Computed values

Formula, Space group, Case, Method, Remark, Result, lab value
Ba2SbZnN, #123, -, r²SCAN, -, ΔEf -0.4 eV per atom, -
RbVOCl4, #5, -, GGA-PBEsol, -, theoretical density 2.784 g/cc; mean nearest-neighbour distance 2.215 Å; a-axis lattice constant 11.43 Å; c-axis lattice parameter 6.866 Å; conventional unit cell angle β 110.0 °; average Cl nearest-neighbor distance 2.258 Å, -
ZrWGe, #189, in the TiWGe lattice, rev-vdW-DF2, -, average DOS within approximately ±0.2 eV of the Fermi level 0.862 states/eV per atom, -
CaHgI2, #166, ε_biax = +3% in the (11-20) plane, GGA-PBEsol, -, "lowest zone-center optical phonon frequency (negative if imaginary) 12.86 cm-1; relative permittivity εr (electronic contribution, averaged over directions) 3.931; directionally averaged long-wavelength refractive index 1.983", -
TiVC2, #160, -, SevenNet-0 (machine-learned potential), -, lowest zone-center optical phonon frequency (negative if imaginary) 139.6 cm-1, -
MgGa2Se4 (magnesium gallium selenide), #166, -, HSE06+D3, -, atomic volume 24 Å3/atom, -
zinc-blende aluminum phosphide, -, ε_biax = -3% in the (111) plane, GGA-PBEsol, -, static relative permittivity 10, unstrained AlP (F-43m): static permittivity 9.8 (300 K)
ZrNbCSn, #164, -, LDA, -, atomic volume 16 Å3/atom, -
MgY2HfO6, #148, -, r²SCAN, -, lowest zone-center optical phonon frequency (negative if imaginary) 119.4 cm-1, -
Zr2CuAs4, #115, ε_biax = -1.5% in the (001) plane, r2SCAN+SOC, -, calculated bandgap 0.0 eV, -
AlAsSiSe, #156, -, HSE06+D3, -, lowest zone-center optical phonon frequency (negative if imaginary) 69.15 cm-1, -
YPdAuAg, #22, -, WC, -, average DOS within approximately ±0.4 eV of the Fermi level 0.409 states/eV per atom, -
BaPdZnIn, #160, -, GGA-PBEsol, -, lowest zone-center optical phonon frequency (negative if imaginary) 60.80 cm-1, -
Sc2PdZn, #123, -, BEEF-vdW, -, average DOS within approximately ±0.4 eV of the Fermi level 0.787 states/eV per atom, -
SrGa2Al4, #65, -, TM, -, atomic volume 19 Å3/atom, -
Hg3Ga3SbAs2Te3, #8, -, r²SCAN, -, average DOS within approximately ±0.4 eV of the Fermi level 0.064 states/eV per atom; alloy formation enthalpy from the R3m parent compounds HgGaSbTe and HgGaAsTe -0.885 meV atom⁻¹, -
CoPt3Si8, #221, -, r²SCAN, -, ΔEf -0.4 eV per atom, -
LaZr3N4, #65, -, MACE-MPA-0 (machine-learned potential), -, atomic volume 13 Å3/atom, -
PdSiS4, #2, -, HSE06+D3(BJ), -, calculated bandgap 1.1 eV, -
Mg5PdIn, #123, -, PET-MAD-S 1.6 (machine-learned potential), -, ΔEf -0.3 eV per atom, -
AgZn2AlSO3, #8, -, HSE, -, calculated bandgap 1.8 eV, -
NiAl5, C2/m, -, GGA-PBEsol, -, atomic volume 15 Å3/atom, -
Pt2NiRu5, I4/mmm, -, PET-OMat-S (machine-learned potential), -, bulk modulus K 268 GPa, -
Ni2GeO4 (nickel germanate), #227, under an applied pressure of 8 GPa, HSE12s, without LO-TO splitting, highest Γ-point phonon frequency 839 cm-1, -
Be2Sn2PAs3, #5, "(001) plane strained biaxially by +3%, remaining dimensions unchanged", r²SCAN, without LO-TO splitting, highest Γ-point phonon frequency 478 cm-1, -
Sr2Mg2HfScPd4, #21, -, PET-OMat-S (machine-learned potential), -, lowest zone-center optical phonon frequency (negative if imaginary) 72.16 cm-1, -
Rh2Zr3Cd, #69, -, PET-MAD-S 1.6 (machine-learned potential), doubtful: it relaxed to a cell whose proportions differ from the given one's by over 8%, GH 21.71 GPa; VRH-averaged elastic modulus E 61.34 GPa; Poisson's ratio (Voigt–Reuss–Hill average) 0.413; longitudinal sound velocity vl (polycrystalline) 4.363 km s⁻¹; polycrystalline transverse sound velocity 1.682 km s⁻¹; elastic-constant Debye temperature TD 204.7 K, -
WMoSi2C4, P3m1, -1% uniaxial strain along [0001], r²SCAN, -, average transverse strain 0.290 %, -
TiGaSi, Cmcm, -0.8% uniaxial strain along [010], r²SCAN, -, lowest zone-center optical phonon frequency (negative if imaginary) 109.3 cm-1, -
PbSbO2Br, #63, -, TPSSh, -, calculated bandgap 2.6 eV, "PbSbO2Br (alloy, I4/mmm): band gap 2.67 eV (UV/Vis diffuse reflectance)"
CsYBiH, #156, -, PET-MAD-S 1.6 (machine-learned potential), -, ΔEf -0.6 eV per atom, -
Na3H2At, #139, -, r²SCAN, -, atomic volume 21 Å3/atom, -